Simulation summary

* ZrWCoSi₂ (space group I4̄m2, tetragonal): r2SCAN calculated band gap E_g 0.00 eV
* CmO₂ (space group Fm3̄m, cubic), -1.5% biaxial strain in the (111) plane, other dimensions held: r2SCAN (remark: doubtful) calculated band gap E_g 0.00 eV
* Ti2Co2Pd2GaAl (space group P-4m2): PBEsol calculated band gap E_g 0.00 eV
* CSe₂ (space group P4₂/mnm, tetragonal), at 4 GPa: SOGGA11-X calculated band gap E_g 3.66 eV
* KTiTe₂ (space group R3m, rhombohedral): LDA calculated band gap E_g 0.00 eV
* TiNbMo₆ (space group P4/mmm, tetragonal): r2SCAN calculated band gap E_g 0.00 eV
* Cs₂UO₂Cl₄ (space group C2/m, monoclinic), +1.5% biaxial strain in the (001) plane: DD-RSH-CAM calculated band gap E_g 7.10 eV
* SnTiMoSe6 (space group P3m1), on the lattice of SnZrMoSe6: HSE06 calculated band gap E_g 0.00 eV
* Zn₃Al₂S₅Se (space group R3, rhombohedral): SCAN calculated band gap E_g 2.80 eV
* CS2 (space group Pbcn), at 6 GPa: HSE06+D3(BJ) calculated band gap E_g 2.50 eV
* Co₃NiAl₂ (space group Cm, monoclinic), +1.6% biaxial strain in the (100) plane: OFR2 calculated band gap E_g 0.00 eV
* Ni₃Zn₃Ga₂ (space group Pmmm, orthorhombic): HSEsol calculated band gap E_g 0.00 eV
* Rb₂CdGeTe₄ (space group I4̄2m, tetragonal): BLYP+D3 calculated band gap E_g 0.46 eV
* Ni₆CuAgAl₄ (space group I4/mmm, tetragonal): vdW-DF2 calculated band gap E_g 0.00 eV
* ZrTe₂ (space group Pa3̄, cubic): vdW-DF3-opt1 calculated band gap E_g 0.00 eV
* CoNi₂Ag₃Pt₆ (space group Pm, monoclinic): HSE06 calculated band gap E_g 0.00 eV
* ordered Sc₀.₁₂₅In₀.₇₅Ga₀.₁₂₅N (space group P3m1, trigonal): SOGGA11-X calculated band gap E_g 3.01 eV
* Si2H7NS (space group Cc): optB86b-vdW calculated band gap E_g 2.94 eV
* NaAg₂YCl₆ (space group R3, rhombohedral): HSE06 calculated band gap E_g 4.27 eV
* Pd₂Ni₃In₂ (space group C2/m, monoclinic), +3% shear strain between [100] and [010]: HSEsol calculated band gap E_g 0.00 eV
* Fe2AgGa3 (space group P4/mmm), no spin: LDA calculated band gap E_g 0.00 eV
* CsKInBi (space group R3m, rhombohedral), at 2 GPa: AK13 calculated band gap E_g 1.08 eV
* Rb₂CdGeSe₄ (space group I4̄, tetragonal), +3% shear strain between [100] and [001]: r2SCAN0 calculated band gap E_g 3.38 eV
* YSc₄AlN₆ (space group P3m1, trigonal): GW (G0W0 from HSE06) calculated band gap E_g 1.19 eV
* C3F6 (space group P-1), at 4 GPa: DD-r2SCANH calculated band gap E_g 9.40 eV
* AlBNAs (space group P3m1, trigonal): r2SCAN+rVV10 calculated band gap E_g 0.00 eV
* Pd3Cu2In2 (space group R-3m), +1% biaxial strain in the (0001) plane, other dimensions held: HSE06 calculated band gap E_g 0.00 eV
* ordered In₀.₂₅Al₀.₃₇₅Ga₀.₃₇₅P₀.₇₅Sb₀.₂₅ (space group Cm, monoclinic): PBEsol calculated band gap E_g 0.00 eV
* LuNiIn₂ (space group Cmcm, orthorhombic), +2.4% biaxial strain in the (001) plane: SG4 calculated band gap E_g 0.00 eV
* TiMoNiRu₅ (space group Pmm2, orthorhombic): r2SCAN calculated band gap E_g 0.00 eV
* AgCuS (space group Ima2): vdW-DF-cx calculated band gap E_g 0.45 eV; vs experiment: AgCuS (room-temperature orthorhombic (beta), Cmc21): band gap 1.25 eV (powder, 300 K, diffuse reflectance)
* HfZr3Sb2P2 (space group P3m1), -0.5% biaxial strain in the (10-10) plane: HSE12s+SOC calculated band gap E_g 0.00 eV